Calculated properties

[GW (G₀W₀@PBE)] InAlO3 (P63/mmc), at the lattice parameters of InGaO3: calculated lowest direct band-gap energy E_dir = 3.412 eV
[PBE+D3(BJ)] In2GaSe3 (C2/m): calculated lowest direct band-gap energy E_dir = 1.038 eV
[PBEsol] MgBi2TiO6 (R-3), (0001)-plane biaxial strain: +1.5%: calculated lowest direct band-gap energy E_dir = 2.498 eV
[r2SCAN0] ordered Cd0.5Zn0.5Te (P3m1): calculated lowest direct band-gap energy E_dir = 2.489 eV
[HSE06@PBE] ordered WSe0.25Te1.75 (P3m1), (0001)-plane biaxial strain: -2%: calculated lowest direct band-gap energy E_dir = 1.443 eV
[HSE06@PBE] cubic CsPbF3 (Pm-3m): calculated lowest direct band-gap energy E_dir = 3.664 eV
[r2SCAN+D4] KMgSb (P4/nmm), -1.5% biaxial strain in the (110) plane: calculated lowest direct band-gap energy E_dir = 1.708 eV
[PBEsol0] Cu2ClI (P4mm): calculated lowest direct band-gap energy E_dir = 2.488 eV
[PBE] α-NaBH4 (F-43m): calculated lowest direct band-gap energy E_dir = 6.492 eV
[PBE+D3] ordered Al0.5Ga0.5F3 (R-3), (0001)-plane biaxial strain: +2.25%: calculated lowest direct band-gap energy E_dir = 5.645 eV
[PBE0] CaMgZnN2 (P2/c), at the lattice parameters of SrMgZnN2: calculated lowest direct band-gap energy E_dir = 2.575 eV; vs expt.: unstrained CaMgZnN2 (alloy, P-3m1): band gap = 2.45 eV (300 K, band-to-band photoluminescence peak)
[GFN1-xTB (tight binding)] ordered WS0.5Se1.5 (P2/m), (001)-plane biaxial strain: -1%: calculated lowest direct band-gap energy E_dir = 1.506 eV
[PBE] rutile-type ZrO2: calculated lowest direct band-gap energy E_dir = 3.565 eV; vs expt.: ZrO2 (monoclinic, P21/c): smallest direct gap = 5.3 eV (electron energy loss spectroscopy)
[GLLB-SC] BiGaO3 (R3c), -2.25% (0001) biaxial strain, out-of-plane dimension fixed: calculated lowest direct band-gap energy E_dir = 5.357 eV
[PBE] ScLuSe3 (R-3c): calculated lowest direct band-gap energy E_dir = 1.030 eV
[PBEsol] ordered Cd0.25Zn0.75S0.25Se0.75 (R3m), uniaxial [1-100] strain of +1%: calculated lowest direct band-gap energy E_dir = 1.000 eV